- sphalerite-type CdSe: GGA-PBEsol hole mass (harmonic mean over directions) 0.130 m_e, shear modulus (Hill average) 15.31 GPa, Young's modulus (Hill average) 41.85 GPa, elastic constant C11 63.93 GPa, elastic constant C12 46.68 GPa; vs expt.: CdSe (F-43m): Young's modulus = 53 GPa (film, on GaSb (211)B substrate, nanoindentation); CdSe (P63mc): hole mass = 0.6 m_e, shear modulus = 15.29 GPa (polycrystal, 295 K, from pulse-echo speeds of sound)
- rocksaline MgWN2, biaxial ε_∥ = +2%, (0001) plane: mBJ hole mass (harmonic mean over directions) 0.396 m_e
- barium tin fluoride (BaSnF6) (Fm-3m): GGA-PBEsol (remark: doubtful) hole mass (harmonic mean over directions) 9.306 m_e
- Nb2Co2SiGe (P-4m2), +1.2% [001] uniaxial strain: r2SCAN meta-GGA (remark: doubtful) hole mass (harmonic mean over directions) 0.573 m_e
- potassium ruthenium fluoride (KRuF6) (R-3): DFT-LDA hole mass (harmonic mean over directions) 5.062 m_e, largest spin moment on one atom 2.018 μB
- Zn7S2Te5 (R3m): GGA-PBEsol hole mass (harmonic mean over directions) 0.211 m_e
- Fr9SbAs2 (Immm): r2SCAN meta-GGA (remark: doubtful) hole mass (harmonic mean over directions) 0.840 m_e
- BaTiAs2O8 (P-3): r2SCAN meta-GGA (remark: doubtful) hole mass (harmonic mean over directions) 1.929 m_e
- PbBeSTe (I-4m2): GGA-PBEsol hole mass (harmonic mean over directions) 0.350 m_e
- tantalum oxide (Ta2O5) (C2/m), +2.4% [001] uniaxial strain: GGA-PBEsol hole mass (harmonic mean over directions) 1.265 m_e, energy relative to the unstrained cell 0.051 meV/atom, uniaxial stress, positive in tension 0.217 GPa
- LaBi2O4Cl (P4/mmm), +1% (001) biaxial strain, out-of-plane dimension fixed: vdW-DF-C09 hole mass (harmonic mean over directions) 1.066 m_e
- In3Ga5Se5S3 (P3m1): r²SCAN+D3(BJ) hole mass (harmonic mean over directions) 0.384 m_e